Y$_{2}$BiO$_{2}$ (space group I4/mmm) / GGA-PBEsol / ΔE$_{f}$ -2.77 eV/atom
Sb2SSeTe (space group Pm), sheet, 1 monolayer / PBE+D3(BJ) / ΔE$_{f}$ -0.15 eV/atom
1T-HfSe$_{2}$ / r2SCAN+D3(BJ) / ΔE$_{f}$ -1.57 eV/atom
ordered Ga$_{0.375}$Al$_{0.625}$As (space group Cm) / PET-OMat-S+D3(BJ) (machine-learned potential) / ΔE$_{f}$ -0.36 eV/atom
Al2TeSe (space group P-6m2) / DFT-LDA / ΔE$_{f}$ -0.47 eV/atom
PbBrI (space group P3m1) / SCAN (remark: doubtful: it includes the strain energy of another functional's geometry) / ΔE$_{f}$ -0.97 eV/atom
Al$_{3}$Sn (space group I4/mmm) / GGA-PBEsol / ΔE$_{f}$ 0.12 eV/atom
Ge8S2Te5Se, sheet / PET-MAD-S 1.6 (machine-learned potential) (remark: doubtful: it relaxed to a cell whose proportions differ from the given one's by over 8%) / ΔE$_{f}$ -0.03 eV/atom
In$_{3}$PAs$_{2}$ (space group C222$_{1}$) / SevenNet-0 (machine-learned potential) / ΔE$_{f}$ -0.22 eV/atom
Lu4ScGaAl2O12 (space group R3) / LAK (remark: doubtful: it includes the strain energy of another functional's geometry) / ΔE$_{f}$ -3.50 eV/atom
GeSb2Se2Te2 (space group R3m) / r²SCAN (remark: doubtful: it includes the strain energy of another functional's geometry) / ΔE$_{f}$ -0.12 eV/atom
GaAl2As3 (space group I-4m2) / r²SCAN (remark: doubtful: it includes the strain energy of another functional's geometry) / ΔE$_{f}$ -0.57 eV/atom
NiClI (space group R3m), isolated sheet, number of layers: 1 / PBE+D3(BJ) / ΔE$_{f}$ -0.45 eV/atom
Ca3WO6 (space group P21/c) / SCAN (remark: doubtful: it includes the strain energy of another functional's geometry) / ΔE$_{f}$ -3.08 eV/atom [experiment: formation enthalpy = -2930.5 kJ/mol (298 K)]
AuIn$_{2}$Sb$_{2}$ (space group P2/c) / PBE+D3(BJ) (remark: doubtful: it includes the strain energy of another functional's geometry) / ΔE$_{f}$ -0.02 eV/atom
ScSnSbTe$_{4}$ (space group R3m), isolated sheet, number of layers: 1 / rev-vdW-DF2 / ΔE$_{f}$ -0.50 eV/atom
Al$_{2}$PbGeI$_{2}$ (space group P3m1) / PBE+D3 / ΔE$_{f}$ -0.24 eV/atom
ordered W$_{0.25}$Mo$_{0.75}$Se$_{0.25}$Te$_{1.75}$ (space group Pm) / PBE+D3(BJ) / ΔE$_{f}$ -0.24 eV/atom
EuGe2-type BaSi$_{2}$ / PET-OMAD-S (machine-learned potential) / ΔE$_{f}$ -0.41 eV/atom [experiment: BaSi2 (Pnma): formation enthalpy = -140 kJ/mol (powder, Knudsen effusion vapour pressures)]
Pd$_{3}$PtGe$_{2}$Si$_{2}$ (space group Pm) / GGA-PBEsol (remark: doubtful: it includes the strain energy of another functional's geometry) / ΔE$_{f}$ -0.53 eV/atom
ordered CuIn$_{0.5}$Al$_{0.5}$O$_{2}$ (space group P$\bar{3}$m1) / MACE-MPA-0+D3(BJ) (machine-learned potential) / ΔE$_{f}$ -1.65 eV/atom
HfZrSe6 (space group Pm) / PET-OMAD-S (machine-learned potential) (remark: doubtful: it includes the strain energy of another functional's geometry) / ΔE$_{f}$ -1.06 eV/atom
Ta3CoW2Mo3 (space group R3) / GGA-PBEsol (remark: doubtful: it includes the strain energy of another functional's geometry) / ΔE$_{f}$ 0.03 eV/atom
high-temperature tetragonal NbPO$_{5}$ / GGA-PBEsol / ΔE$_{f}$ -2.59 eV/atom
alpha-quartz SiO$_{2}$ (space group P3$_{1}$21) / GGA-PBEsol (remark: doubtful: it includes the strain energy of another functional's geometry) / ΔE$_{f}$ -2.77 eV/atom [experiment: formation enthalpy = -910.94 kJ/mol (alpha, 298 K)]
MgCd3O4 (space group Pm-3m) / PBE+D3(BJ) (remark: doubtful: it includes the strain energy of another functional's geometry) / ΔE$_{f}$ -1.41 eV/atom
ordered Ge$_{0.2}$Si$_{0.8}$ (space group C2/m) / SevenNet-l3i5 (machine-learned potential) / ΔE$_{f}$ 0.01 eV/atom
ScTlS$_{2}$ (space group P6$_{3}$/mmc) / PET-OMat-S (machine-learned potential) / ΔE$_{f}$ -1.38 eV/atom
Sn2S3Te (space group Pmc21) / PET-OMAD-S (machine-learned potential) (remark: doubtful: it includes the strain energy of another functional's geometry) / ΔE$_{f}$ -0.31 eV/atom
ferroelectric NaNO$_{2}$ / revTPSS (remark: doubtful: it includes the strain energy of another functional's geometry) / ΔE$_{f}$ -0.83 eV/atom [experiment: formation enthalpy = -358.65 kJ/mol (298 K)]
TiMo3C2N2 (space group P-3m1) / r²SCAN / ΔE$_{f}$ -0.53 eV/atom
CaB$_{2}$SnO$_{6}$ (space group R$\bar{3}$) / GGA-PBEsol / ΔE$_{f}$ -2.51 eV/atom